Calculated properties

Task: estimate the DFT (PBEsol) result for Li2BrCl in P4/mmm, tetragonal (remark: doubtful).
Answer: static dielectric constant κ 18.8

Task: estimate the DFT-LDA result for a neutral S-on-Se antisite in Zn2SSe in P-4m2 (32-atom cell).
Answer: calculated largest eigenvalue gap in the neighborhood of the Fermi level 1.369 eV and calculated HOMO-LUMO gap 1.369 eV

Q: What does HSE06@PBE give for the (111) face of Tl2SnCl6 in Fm-3m, cubic (17.8 Å film)?
A: The IP is 8.28 eV.

Task: estimate the DFT (PBEsol) result for a two-dimensional crystal of Ti2Sn2TeS3Se4 (remark: doubtful: it includes the strain energy of another functional's geometry).
Answer: ΔHf -0.67 eV per atom

Task: estimate the MACE-MPA-0 (machine-learned potential) result for a neutral zinc-on-scandium antisite in ScZnInO4 in R3m, rhombohedral (28-atom cell, from the pure elements).
Answer: E_form 5.30 eV

Q: What does PBEsol+D3 give for ZnAl2Se4 in C2, monoclinic?
A: The atomic volume is 22.9 Å³ per atom.
Experimentally, ZnAl2Se4 (I-4) has a volume of 23.58 Å³/atom (diffraction).

Q: What does DFT-LDA give for a neutral indium-on-gold antisite (next to 3 Ag, 6 Au and 2 In) in Au3AgIn in P3m1, trigonal (30-atom cell)?
A: The density of states N(E) averaged over approximately EF ± 0.4 eV is 0.323 states/eV per atom.

Q: What does r2SCAN meta-GGA give for a neutral F interstitial in AgHF2 in R-3m (52-atom cell)?
A: The net spin magnetic moment per cell is 1 Bohr magnetons and the largest on-site spin moment is 0.098 Bohr magnetons.

Q: What does MS2 give for ScYSi2O7 in C2, monoclinic (remark: doubtful)?
A: The harmonic average of the effective mass of holes over crystal directions is 2.365 m0.

Q: What does DFT (PBEsol) give for a neutral N vacancy (site 3 of 3) in Zr6CN5 in P2/m (24-atom cell, from the pure elements)?
A: The E_form is 3.54 eV.

Task: estimate the rSCAN result for the (11-20) surface of YTeCl in P63mc (8.5 Å film).
Answer: IP 5.60 eV

Task: estimate the DFT (PBEsol) result for a neutral gold-on-indium antisite in LiAuCuIn in F-43m, cubic (32-atom cell).
Answer: density of states N(E) averaged over approximately EF ± 0.4 eV 0.266 states/eV per atom

Q: What does MACE-MPA-0 (machine-learned potential) give for Ge2SiC in Cm, monoclinic?
A: The ΔHf is 0.42 eV per atom.

Q: What does r2SCAN meta-GGA give for the (11-20) face of Hf2CN in R-3m, rhombohedral (6.4 Å film)?
A: The WF is 3.34 eV.

Q: What does DFT (PBE) give for the (111) surface of YPb3 in Pm-3m (14.1 Å film)?
A: The WF is 3.68 eV.

Q: What does DFT (PBEsol) give for neutral hydrogen at an interstitial site in Ti2TaNbB8 in Pmmm, orthorhombic (24-atom cell)?
A: The maximum host-atom displacement is 0.033 Å.